crystal; symmetry; system; method; remark; result; experiment
PbZnSe2; R-3m; -2.4% biaxial strain in the (0001) plane; PBEsol; doubtful; electronic density of states near the Fermi level (within about 0.2 eV) 0.070 states/eV per atom; -
MnCoB2; Pmn21; -1% uniaxial strain along [100]; LDA; -; "electronic density of states near the Fermi level (within about 0.2 eV) 0.478 states/eV per atom; spin polarization ratio near the Fermi energy -47.81 %; largest on-site spin moment 1.836 μ_B"; -
InAu₄; P6̄m2, no. 187; -; PBE+D3(BJ); -; electronic density of states near the Fermi level (within about 0.2 eV) 0.285 states/eV per atom; -
Hg2SbBr; P3m1; -; PBEsol+D3(BJ); -; "electronic density of states near the Fermi level (within about 0.2 eV) 0.400 states/eV per atom; mean Fermi speed 6.561 10⁵ m/s"; -
TiCrN₂; P4/mmm, no. 123; -; PBE; -; "electronic density of states near the Fermi level (within about 0.2 eV) 0.340 states/eV per atom; mean Fermi speed 5.419 10⁵ m/s; spin polarization ratio near the Fermi energy -11.98 %; largest on-site spin moment 2.241 μ_B"; -
NiAl3; Imm2; -; PBEsol; -; "electronic density of states near the Fermi level (within about 0.2 eV) 0.396 states/eV per atom; mean Fermi speed 6.967 10⁵ m/s"; -
InPd₂P; Pmn2₁, no. 31; -; PBEsol; -; electronic density of states near the Fermi level (within about 0.2 eV) 0.273 states/eV per atom; -
Hf₃CN₂; P3̄m1, no. 164; +1.6% equibiaxial strain in (0001); PBEsol; -; electronic density of states near the Fermi level (within about 0.2 eV) 0.278 states/eV per atom; -
rocksalt zirconium nitride; -; +3% equibiaxial strain in (001); r²SCAN; -; "electronic density of states near the Fermi level (within about 0.2 eV) 0.339 states/eV per atom; mean Fermi speed 9.898 10⁵ m/s; strain-induced change in total energy 37.84 meV/atom; mean in-plane normal stress in the tension-positive convention 15.35 GPa"; -
SnHfS₄; R3̄m, no. 166; -; PBE; -; electronic density of states near the Fermi level (within about 0.2 eV) 0.550 states/eV per atom; -
tantalum disulfide; -; two-dimensional structure, isotropic in-plane strain of +1%; MS2; -; "electronic density of states near the Fermi level (within about 0.2 eV) 0.764 states/eV per atom; strain-induced change in total energy 3.164 meV/atom; avg. in-plane σ2D (tension > 0) 1.620 N/m"; -
PbZnAgMg; F4̄3m, no. 216; -; optB88-vdW; -; "electronic density of states near the Fermi level (within about 0.2 eV) 0.469 states/eV per atom; mean Fermi speed 10.71 10⁵ m/s"; -
copper gallium diselenide; P4/mmm, no. 123; uniaxial [001] strain of +1.5%; PBEsol; -; "electronic density of states near the Fermi level (within about 0.2 eV) 0.407 states/eV per atom; mean Fermi speed 7.556 10⁵ m/s; strain-induced change in total energy 1.540 meV/atom"; -
vanadium disulfide; -; two-dimensional structure; LDA; -; electronic density of states near the Fermi level (within about 0.2 eV) 0.769 states/eV per atom; -
SnSi₂; I4/mmm, no. 139; biaxially strained by -2.25% in the (110) plane, cell otherwise fixed; PBE; -; "electronic density of states near the Fermi level (within about 0.2 eV) 0.442 states/eV per atom; mean Fermi speed 13.24 10⁵ m/s"; -
AlGaNP; Pmm2, no. 25; -; rVV10; doubtful; electronic density of states near the Fermi level (within about 0.2 eV) 0.033 states/eV per atom; -
titanium disulfide; Fm3̄m, no. 225; lattice parameters set to ZrS₂ values; PBE; doubtful; electronic density of states near the Fermi level (within about 0.2 eV) 0.935 states/eV per atom; -
RuSi2; Fm-3m; -; PBE; -; electronic density of states near the Fermi level (within about 0.2 eV) 0.780 states/eV per atom; -
CdAl2SnO6; P-6m2; -; LDA; -; electronic density of states near the Fermi level (within about 0.2 eV) 0.107 states/eV per atom; -
ordered Ta₀.₅Nb₀.₅HfC₂; Pmmm, no. 47; -; PBEsol; -; electronic density of states near the Fermi level (within about 0.2 eV) 0.397 states/eV per atom; -
kagome iron germanide; -; -; RPBE; -; "electronic density of states near the Fermi level (within about 0.2 eV) 0.721 states/eV per atom; spin polarization ratio near the Fermi energy -52.03 %; largest on-site spin moment 1.378 μ_B"; ordered moment 1.67 μB (hexagonal, for Fe, 4.2 K)
beta-PdCu; -; -2% equibiaxial strain in (001); PBEsol; doubtful; electronic density of states near the Fermi level (within about 0.2 eV) 0.721 states/eV per atom; -
ordered Nb₀.₅Ta₀.₅P; P6̄m2, no. 187; uniaxial [11̄00] strain of -3%; optB88-vdW; -; "electronic density of states near the Fermi level (within about 0.2 eV) 0.165 states/eV per atom; mean Fermi speed 3.472 10⁵ m/s"; -
NbSiC2; P3m1; -; PBE; -; electronic density of states near the Fermi level (within about 0.2 eV) 0.240 states/eV per atom; -
diniobium carbide; R3̄m, no. 166; -; r²SCAN; -; "electronic density of states near the Fermi level (within about 0.2 eV) 0.678 states/eV per atom; mean Fermi speed 3.746 10⁵ m/s"; -
TaNbCSi; R3m, no. 160; -; vdW-DF; -; "electronic density of states near the Fermi level (within about 0.2 eV) 0.683 states/eV per atom; mean Fermi speed 4.897 10⁵ m/s"; -
Fe₂ScLiO₄; P4/mmm, no. 123; -; PBE; -; "electronic density of states near the Fermi level (within about 0.2 eV) 0.454 states/eV per atom; spin polarization ratio near the Fermi energy -58.78 %; largest on-site spin moment 2.617 μ_B"; -
PdNi₂; P6̄m2, no. 187; -; PBE; -; "electronic density of states near the Fermi level (within about 0.2 eV) 1.932 states/eV per atom; spin polarization ratio near the Fermi energy -80.81 %; largest on-site spin moment 0.762 μ_B"; -
TiCdO₂S; P4/mmm, no. 123; lattice parameters set to PbTiO₂S values; r2SCAN+rVV10; -; electronic density of states near the Fermi level (within about 0.2 eV) 0.100 states/eV per atom; -
platinum; -; -; RPBE; -; "electronic density of states near the Fermi level (within about 0.2 eV) 1.966 states/eV per atom; mean Fermi speed 3.914 10⁵ m/s; arithmetic mean of the Voigt and Reuss shear moduli 54.59 GPa; E_VRH 151.8 GPa; elastic stiffness constant C11 286.7 GPa; elastic stiffness constant C12 203.3 GPa"; shear modulus 63.7 GPa (single crystal, 300 K, inelastic X-ray scattering), Young's modulus 173 GPa (fcc, 293 K), C11 346.7 GPa (single crystal, 300 K), C12 250.7 GPa (fcc, 298 K)
Co₃Pt₃Fe₂; P4mm, no. 99; -; PBEsol; -; "electronic density of states near the Fermi level (within about 0.2 eV) 0.799 states/eV per atom; spin polarization ratio near the Fermi energy -41.03 %; largest on-site spin moment 2.875 μ_B"; -
NiCoRuHf; F4̄3m, no. 216; -; LDA (VWN); -; "electronic density of states near the Fermi level (within about 0.2 eV) 0.876 states/eV per atom; mean Fermi speed 1.789 10⁵ m/s; spin polarization ratio near the Fermi energy -57.16 %; largest on-site spin moment 1.742 μ_B"; -